According to N12, Cd$_2$MgO$_3$ (P-3m1, no. 164) ((0001) biaxial strain, ε = +1.5%) has a mean atomic volume of 11.9 Å3/atom.
According to r²SCAN, MnNb$_4$ (I4/m, no. 87) ((001) biaxial strain, ε = +3%) has a perpendicular strain ε$_⊥$ along the (001) normal of -2.860 %.
At the GGA-PBEsol level, AlWCo$_2$ (P4/mmm, no. 123) (remark: without LO-TO splitting) shows a top zone-centre optical mode of 363 cm-1.
According to SCAN, HfTa$_2$B$_6$ (P6/mmm, no. 191) has a density of states N(E) averaged over approximately E$_F$ ± 0.2 eV of 0.248 states/eV per atom.
At the r²SCAN level, ZnHgMgSSe$_2$ (Cc, no. 9) shows a mean separation ⟨d⟩ between magnesium and its 4 closest neighbors of 2.532 angstrom and a mean separation ⟨d⟩ between mercury and its 4 closest neighbors of 2.640 angstrom.
According to PET-OMat-S (machine-learned potential), AgCaSrBa$_2$ (P4/mmm, no. 123) has an incompressibility of 14 GPa.
At the SOGGA11 level, Al$_3$Rh (Pm-3n, no. 223) shows a density of states N(E) averaged over approximately E$_F$ ± 0.2 eV of 0.178 states/eV per atom, a Voigt–Reuss–Hill shear modulus of 78.88 GPa, a Young's modulus (Voigt–Reuss–Hill average) of 195.6 GPa, an elastic tensor component C$_{11}$ of 242.3 GPa, an elastic tensor component C$_{12}$ of 66.89 GPa and an elastic tensor component C$_{44}$ of 73.48 GPa.
At the GGA-PBEsol level, Li3Zr3Pd2PtGa3 (Imm2) shows an incompressibility of 131 GPa.
At the PET-OMat-S (machine-learned potential) level, RuMoP (P-62m, no. 189) shows a mean atomic volume of 13.7 Å3/atom.
At the GGA-PBEsol level, AlZn$_3$Ba$_2$ (Cm, no. 8) shows a length of lattice vector a of 11.07 angstrom, a length of lattice vector b of 4.713 angstrom, a c-axis length of 8.024 angstrom, a crystallographic density D$_x$ of 5.404 g/cm^3, a mean nearest-neighbour (NN) spacing of 2.861 angstrom and an angle β between the conventional lattice vectors a and c of 133.0 °.
According to r²SCAN, Y6WO12 (R-3) has a theoretical electronic band gap of 3.49 eV.
According to WC, Zn$_3$Rh$_2$Ni (P4/mmm, no. 123) has a density of states N(E) averaged over approximately E$_F$ ± 0.2 eV of 0.498 states/eV per atom.
At the GGA-PBEsol level, Cd2MgHg2ZnS6 (Cm) (-1% biaxial strain in the (001) plane) shows a mean atomic volume of 23.3 Å3/atom.
According to DFT-LDA, AgPtRu$_2$ (Pmmm, no. 47) has a formation enthalpy of 0.38 eV atom⁻¹.
According to mBJ, BaSi$_2$ (P4$_3$32, no. 212) ((111) biaxial strain, ε = +1%) has a theoretical direct band gap of 0.340 eV. Experimentally, BaSi2 (Pnma) has a smallest direct gap of 1.39 eV (film, 500 nm, 295 K, direct absorption edge from photocurrent spectrum).
According to HSE, ScRbTe$_2$ (R3m, no. 160) has a theoretical electronic band gap of 1.71 eV.